Calculated properties

PW91 run on AlAgSSe (Cc) finished: hole mass (harmonic mean over directions) = 0.489 m_e
DFT-PBEsol run on Al3In2Sc2N7 (Cm) finished: computed band gap = 2.28 eV
PET-MAD-S 1.6 (machine-learned potential) run on Ti3P2S3 (P-62m) finished: volume = 17.1 Å³/atom
DFT (LDA) run on WMoSe4 (P-6m2) finished: computed band gap = 0.74 eV; vs experimental value: Mo0.5W0.5Se2 (monolayer, P63/mmc): optical gap 1.63 eV (monolayer, 12 K, photoluminescence)